Simulation summary

1. K2FeNiF6 in No. 55: PBE+U volume 14.0 Å³ per atom
2. orthorhombic potassium niobium oxide, Pm before optimization: PBEsol volume 12.8 Å³ per atom [observed: volume = 12.94 Å³/atom (diffraction)]
3. Sn3GeO8 in Cmmm, -3% uniaxial strain along [001]: rigid-ion Morse (force field) volume 11.1 Å³ per atom
4. HfZrO4 in P-4m2, +1.2% biaxial strain in the (100) plane: PET-MAD-S 1.6 (machine-learned potential) volume 11.4 Å³ per atom
5. BaNb2V2O11 in No. 166: PET-OMat-S+D3(BJ) (machine-learned potential) volume 16.2 Å³ per atom
6. GeSi3C6 in No. 160, pressure: 4 GPa: rev-vdW-DF2 volume 9.8 Å³ per atom
7. Na4CuNiF8 in I4/mcm: PBE+U volume 13.5 Å³ per atom
8. GeSiO4 in No. 82, -1% axial strain in the [100] direction: PBE volume 15.8 Å³ per atom
9. wurtzite zinc(II) sulfide in No. 186: r2SCAN volume 19.6 Å³ per atom [observed: volume = 19.81 Å³/atom (diffraction)]
10. alpha-TiO in C2/m: GFN1-xTB (tight binding) (remark: doubtful: it relaxed to a cell whose proportions differ from the given one's by over 8%) volume 10.8 Å³ per atom [observed: volume = 10.80 Å³/atom (diffraction)]
11. MgZn2O3 in P3m1, -1.5% biaxial strain in the (0001) plane: PET-OMAD-S (machine-learned potential) volume 11.7 Å³ per atom
12. TiNbSi2 in Immm, -2.4% uniaxial strain along [010]: PET-MAD-S 1.6 (machine-learned potential) volume 14.9 Å³ per atom
13. SnSeTe in No. 156, -2.25% axial strain in the [1-100] direction: PBE+D3(BJ) volume 27.0 Å³ per atom
14. Sr2HfTaO6 in No. 123: MACE-MPA-0 (machine-learned potential) volume 13.8 Å³ per atom
15. MnFeGe in No. 194: PET-OMat-S (machine-learned potential) volume 12.3 Å³ per atom
16. NiAu2CdZn4 in No. 166: PBEsol volume 14.8 Å³ per atom